Simulation summary

[DFT-LDA] Al2 Bi1 La1 O6 (R32): CBM effective mass = 0.31 m_0
[GGA-PBEsol] pyrite iridium(IV) oxide: E_f = -0.82 eV/atom; vs experiment: IrO2 (P42/mnm): formation enthalpy = -58 kcal/mol (298 K)
[HSE] sodium metaniobate (Pm3̄m): calculated E_gap = 2.97 eV; vs experiment: band gap = 3.29 eV (cubic perovskite)
[MACE-MPA-0+D3(BJ) (machine-learned potential)] monoclinic hafnium dioxide (P2₁/c): ΔE (vs. Pca21 phase) = -14.34 meV per atom
[GGA-PBE] Mn3 Pt1 Te4 (C2/m), spins ferromagnetic (remark: doubtful: it includes the strain energy of another functional's geometry): E_f = -0.07 eV/atom
[GGA-PBEsol] Al3 As1 P1 Sb1 (Cm): CBM effective mass = 0.32 m_0
[rev-vdW-DF2] Mo1 Re2 Te8 W1 (Pm): density of states within about 0.4 eV of the Fermi energy = 0.407 states/eV per atom
[GFN1-xTB (tight binding)] O8 Sn1 Ti3 (C2/m), +2.4% biaxial strain in the (001) plane, other dimensions held: CBM effective mass = 0.93 m_0
[PET-OMat-S (machine-learned potential)] NbW2Mo (Pmmm), -0.5% biaxial strain in the (001) plane: strain energy = 1.029 meV per atom, direction-averaged in-plane stress σip (positive for tension) = -2.010 GPa
[GGA-PBEsol] Br2 Cl1 Cs1 Pb1 (P4/mmm), +1.6% biaxial strain in the (100) plane, other dimensions held: hole eff. mass (directional harmonic avg.) = 0.165 m_0, strain energy = 3.383 meV per atom, direction-averaged in-plane stress σip (positive for tension) = 0.893 GPa
[PBE+U] BaTiO3 (Amm2): average volume per atom = 13.4 Å³ per atom; vs experiment: volume = 12.85 Å³/atom (diffraction)
[GGA-PBE] LaNdBi2 (R-3m), +3% biaxial strain in the (0001) plane: lattice parameter a = 4.803 Å, cell parameter along the c axis = 22.23 Å, volumetric mass density = 7.862 g/cm3, mean nearest-neighbour distance = 3.329 Å, shortest bond length from La to its first coordination sphere = 3.347 Å, longest La bond length in the first coordination shell = 3.347 Å
[rev-vdW-DF2] Al1 Cu1 Nb2 (Pmmm), +2% biaxial strain in the (001) plane (remark: without LO-TO splitting): highest Γ-point phonon frequency = 330 cm⁻¹
[GGA-PBE] Ga3 O7 P1 (R3m), +3% biaxial strain in the (0001) plane: lattice parameter a = 8.265 Å, cell parameter along the c axis = 6.650 Å, volumetric mass density = 4.458 g/cm3, mean nearest-neighbour distance = 1.749 Å, shortest bond length from O to its first coordination sphere = 1.534 Å, longest O bond length in the first coordination shell = 1.939 Å; vs experiment: unstrained Ga3 O7 P1 (R3m): density = 4.807 g/cm³ (single crystal, 293 K, X-ray density, single-crystal XRD); unstrained Ga3 O7 P1 (trigonal, R3m): a = 7.885, c = 6.727 Å
[B3LYP] WMoO6 (P21/m): calculated minimum direct energy gap = 1.625 eV
[GGA-PBE] Lu1 O3 Y1 (P3m1), +1% biaxial strain in the (0001) plane: strain energy = 2.310 meV per atom, direction-averaged in-plane stress σip (positive for tension) = 2.755 GPa
[r2SCAN+rVV10] perite (PbBiO₂Cl): calculated minimum direct energy gap = 2.483 eV; vs experiment: optical gap = 2.45 eV (at an unstated temperature, by diffuse reflectance, on a powder)
[HSE06@PBE] Cs2 Pt3 S2 Se2 (Fmm2), -3% uniaxial strain along [100]: calculated minimum direct energy gap = 2.517 eV
[PBE+D3(BJ)] Hf2 Se8 V1 Zr1 (P3̄m1), -1% biaxial strain in the (0001) plane: average volume per atom = 22.6 Å³ per atom
[PBE+D3(BJ)] MgSnO2 (P4mm), at 2 GPa: volume change = -5.726 %
[PET-MAD-S 1.6 (machine-learned potential)] NiSi2 (Fm-3m), at 12 GPa: average volume per atom = 12.1 Å³ per atom; vs experiment: NiSi2 (Fm-3m) at ambient pressure: volume = 13.17 Å³/atom (diffraction)
[GGA-PBEsol] NbMo3 (P2/m): lowest Γ-point phonon frequency excluding acoustic modes (imaginary reported as negative) = 180.3 cm⁻¹
[r2SCAN+rVV10] PtIrAl (P3m1) (remark: doubtful: it includes the strain energy of another functional's geometry): E_f = -0.60 eV/atom
[GGA-PBE] C5 Si3 Ti2 (R3m): Debye characteristic temperature from elastic data = 729.9 K